According to GGA-PBE, Cu3Au-type HfIr₃ has a bulk modulus of 279 GPa. When it is measured, the bulk modulus is 297.9 GPa (sound velocity). According to r2SCAN+rVV10, Fe2Se3S (space group P21) has a modulus of elasticity in shear of 118 GPa and a Young's modulus of 274 GPa. At the GGA-PBE level, CaMn3Fe3P4 (space group P-6m2) shows a maximum local magnetic moment of 1.91 μ_B, a magnetization of 0.52 T, an absolute spin polarisation at the Fermi level of 62 % and an E(lowest non-FM order) − E(FM) of 47 meV per magnetic atom. According to r2SCANh, LiCuAl₂Se₄ (space group I4̄) has a volume of 22.2 Å^3/atom.